Computed values

ordered W0.5Mo0.5GeSi (space group Amm2) by PET-OMat-S (machine-learned potential) => E_form -0.2 eV atom⁻¹
ordered Hf0.25Zr0.75N (space group Pmmm) by PBE => E_form -1.8 eV atom⁻¹
Ge3N4 (space group P31c) by r²SCAN (remark: doubtful: it includes the strain energy of another functional's geometry) => E_form -0.2 eV atom⁻¹ [experiment: Ge3N4 (phase not stated): formation enthalpy -15.1 kcal/mol (298 K)]
ordered ScTa0.5Nb0.5O4 (space group P2) by PBEsol => E_form -3.2 eV atom⁻¹
Ti2AgIn (space group P4mm) by RPBE (remark: doubtful: it includes the strain energy of another functional's geometry) => E_form 0.1 eV atom⁻¹
ordered SrHf0.5Ti0.5O3 (space group I4/m) by SevenNet-0+D3(BJ) (machine-learned potential) => E_form -3.4 eV atom⁻¹
ordered Ta1.5Nb1.5Sn (space group Pmm2) by LDA (remark: doubtful: it includes the strain energy of another functional's geometry) => E_form -0.1 eV atom⁻¹
Na5SrCaP3 (space group I-4m2) by SevenNet-l3i5 (machine-learned potential) => E_form -0.5 eV atom⁻¹
LiBS2 (space group I-42d) by PET-OMAD-S (machine-learned potential) => E_form -0.8 eV atom⁻¹
AgTe2Se (space group I4/mmm) by PBE => E_form 0.0 eV atom⁻¹
La3PTe2 (space group I4/mmm) by PBE+D3 (remark: doubtful: it includes the strain energy of another functional's geometry) => E_form -1.6 eV atom⁻¹
wittichenite (Cu3BiS3) by PET-OMAD-S (machine-learned potential) => E_form -0.2 eV atom⁻¹ [experiment: formation enthalpy -209.9 kJ/mol (powder, 298 K, EMF with solid electrolyte)]